DFT results

Within HSE06, a sheet of boron nitride (space group #187) (thickness of 3 layers) is found to have an electron affinity of 0.82 eV. As measured, BN (cubic, F-43m) has an electron affinity of -0.3 eV.
Within HSE06@PBE, a sheet of CdI2-type platinum dioxide (thickness of 3 layers) is found to have an electron affinity of 5.08 eV.
Within PBEsol, substitutional S on the O site (S_{O}) in a sheet of ClH3O (1 of 4 replaced) (remark: doubtful: it relaxed to a cell whose proportions differ from the given one's by over 8%) is found to have an electron affinity of 1.96 eV.
Within r2SCAN+D4, the ordered InP0.5As0.5(11-20) surface (space group #160) (film thickness 4.2 Å) is found to have an electron affinity of 3.52 eV.
Within HSE06@PBE, a sheet of GaInSTe (remark: doubtful) is found to have an electron affinity of 3.57 eV.
A sheet of α-molybdenum trioxide (space group #62) (thickness of 2 layers) was studied in LDA, where its electron affinity equals 7.10 eV. In experiments on MoO3 (Pnma), the electron affinity is 6.4 eV.
Within PBE+D3(BJ), a sheet of rhombohedral molybdenum disulfide (thickness of 5 layers) (remark: doubtful) is found to have an electron affinity of 4.49 eV. In experiments on MoS2 (P63/mmc), the electron affinity is 4 eV.
the ilmenite zinc metastannate(0001) surface (film thickness 14.3 Å) was studied in PBE+D3(BJ), where its electron affinity equals 5.39 eV.
Within HSE06@PBE, a sheet of Mo3S4Se2 (space group Cm) (2 layers) (remark: doubtful) is found to have an electron affinity of 3.72 eV.
A sheet of HfPtSSe3 (space group #8) (thickness of 4 layers) was studied in PBEsol (remark: doubtful), where its electron affinity equals 4.87 eV.
A sheet of Sn4S5Se3 (space group Cm) (1 layer) was studied in PBE+D3(BJ) (remark: doubtful), where its electron affinity equals 5.16 eV.
The (010) surface of MgV2O6 (space group C2/m) (6.9 Å film) was studied in BLYP, where its electron affinity equals 4.69 eV.
Within PBE, the (010) surface of beta-TaNO (space group P21/c) (7.6 Å film) is found to have an electron affinity of 2.59 eV.
Within PBEsol, the ordered CdS0.25Se0.75(010) surface (space group #8) (film thickness 6.4 Å) is found to have an electron affinity of 4.07 eV.
The (11-20) surface of ferroelectric LiNbO3 (space group R3c) (7.8 Å film) was studied in PBEsol, where its electron affinity equals 4.21 eV. When LiNbO3 (R3c) is measured, the electron affinity is 1.5 eV.
Substitutional In on the Mn site (In_{Mn}) in a sheet of Cl4MnNi (In doping level: 25%) was studied in HSE06, where its electron affinity equals 4.05 eV.
the HgMg3S2Se2(11-20) surface (space group #156) (film thickness 6.2 Å) was studied in r2SCAN, where its electron affinity equals 3.66 eV.
A sheet of O6Pb5Sn (space group #6) (1L) was studied in LDA (remark: doubtful), where its electron affinity equals 2.19 eV.
the ordered In0.5Ga0.5N(11-20) surface (space group #156) (film thickness 10.1 Å) was studied in HSE06@PBE, where its electron affinity equals 4.44 eV.
Within LDA, the silver sulfide(100) surface (space group #63) (film thickness 7.0 Å) is found to have an electron affinity of 4.65 eV. As measured, Ag2S (P21/c) has an electron affinity of 3.66 eV.
Within optB88-vdW, a neutral Te vacancy (V_{Te}) (site 2 of 2) in a sheet of MoSeTe (periodic cell with 36 atoms) (remark: doubtful) is found to have an electron affinity of 5.00 eV.
The (010) surface of Ta2O5 (space group Pmmn) (13.1 Å film) was studied in PBE0@PBE, where its electron affinity equals 3.73 eV. In experiments on Ta2O5 (phase not stated), the electron affinity is 3.3 eV.
Within LAK, the rock-salt calcium telluride(110) surface (space group #225) (film thickness 11.1 Å) is found to have an electron affinity of 2.70 eV. Experimentally, CaTe (Fm-3m) has an electron affinity of 3.53 eV (temperature dependence of conductivity and thermionic emission).
Within rev-vdW-DF2, the (001) face of karrooite (magnesium dititanate) (space group #63) (film thickness 5.1 Å) is found to have an electron affinity of 3.59 eV.